Calculated properties

At the the bands' velocities (r2SCAN, with PBEsol's spin-orbit correction) level, Ta₂Hf₂C₃ (#166) (spin-orbit: if heavy) shows a plasma energy in r2SCAN, with any correction for spin-orbit coupling of 3.72 eV.

At the Meep, on r2SCAN+D4 level, P8Te3 (R-3m) shows a wire-grid extinction ratio at 248 nm of 25.7 dB and a wire-grid transmittance at 248 nm of 50 %.

According to r2SCAN meta-GGA, Li5MgIn2 (I4/mmm) has an energy of formation of -0.24 eV/atom.

According to r2SCAN meta-GGA, Co₂Mn₅ (#166) has an energy of formation of -0.13 eV/atom.

According to BSE on r2SCAN, post-perovskite PtCaO₃ (element: O, site: O1) has a depth of the O K edge's first peak under the conduction band by the Bethe-Salpeter equation of 0.8 eV and a linear dichroism of the O K edge of 6.07 Mb.

According to r2SCAN meta-GGA, Pd2Au7 (C2/m) has a calculated band gap of 0.00 eV.

At the HSE06 hybrid DFT level, ordered Cd₀.₂₅Zn₀.₇₅S (#31) shows a calculated band gap of 2.96 eV. In the lab, Cd0.25Zn0.75S (alloy, P63mc) shows a band gap of 3.2 eV (film, optical absorption).

According to phonons alone in r2SCAN, at 300 K, Y₆P₅ (#12) has a mean free path of electrons at 300 K in r2SCAN, with any correction for spin-orbit coupling of 17.3 nm and a phonon-limited resistivity at 300 K in r2SCAN, with any correction for spin-orbit coupling of 23.36 μΩ cm.

According to HSE06 hybrid DFT, ScSeS (#2) has a calculated band gap of 1.80 eV.

According to r2SCAN meta-GGA, ZrSc (#187) has a bulk modulus of 75 GPa.

According to r2SCAN meta-GGA, a Ga₂Zn₃Ca₃(021) slab (#63) has a work function of 3.01 eV.

According to r2SCAN meta-GGA, Ca3ZnO4 (R-3c) has a shear modulus of 55 GPa and a Young's modulus of 141 GPa.

According to r2SCAN meta-GGA, Ag₄TeSe₂ (#1) has an energy of formation of -0.08 eV/atom.

According to r2SCAN+U, VMgNaO₄ (#62) has an electronic permittivity of 3.27, a lowest optical vibration at Γ of 57 cm⁻¹, a highest vibration at Γ, with the longitudinal shift of 976 cm⁻¹, a lowest polar vibration of 57 cm⁻¹ and a static birefringence of 1.646.

At the HSE06 hybrid DFT level, Y2SiTe (I41/amd) shows an energy of formation of -1.24 eV/atom.

According to r2SCAN meta-GGA, C14 TiZn2 (P63/mmc) has an energy of formation of -0.29 eV/atom.

According to HSE06 hybrid DFT, Zn2GeTe4 (I-42m) has a calculated least direct gap of 1.81 eV, a density of 5.40 g/cm³ and an energy above competing phases of 20 meV/atom.

At the r2SCAN meta-GGA level, GaZr₃O (#63) shows a ratio of the second-greatest to the greatest of the three principal plasma energies of 0.60, a share of sunlight that a flat surface absorbs of 46 %, a transmittance of daylight through a film 200 nm thick of 0.00 %, a plasmonic quality −ε1/ε2 at 555 nm of 0.00, a reflectance at 555 nm of 49 % and a contrast of the reflectance between polarisations at 555 nm of 6 points.

At the Meep, on r2SCAN level, Mn₂ZnSe₄ (#227) shows a wire-grid extinction ratio at 193 nm of 23.7 dB and a wire-grid transmittance at 193 nm of 28 %.

At the r2SCAN+rVV10 level, InBi₄Se₇ (#164) shows an energy of formation of -0.44 eV/atom.

According to r2SCAN+rVV10, CrTeBr (#59) has a density of 5.44 g/cm³, an energy above competing phases of 27 meV/atom, a cohesive energy of 3.29 eV/atom and a states at Fermi level of 0.17 per eV per atom.

According to r2SCAN meta-GGA, an Al₉Ir₃Pr₂(310) slab (#63) has a work function of 3.42 eV.

At the r2SCAN meta-GGA level, Mo₅VB₄ (#83) shows a calculated band gap of 0.00 eV.

According to r2SCAN meta-GGA, the (111) surface of OsSn (P213) (remark: may be polar) has a surface energy of 1.21 J/m2.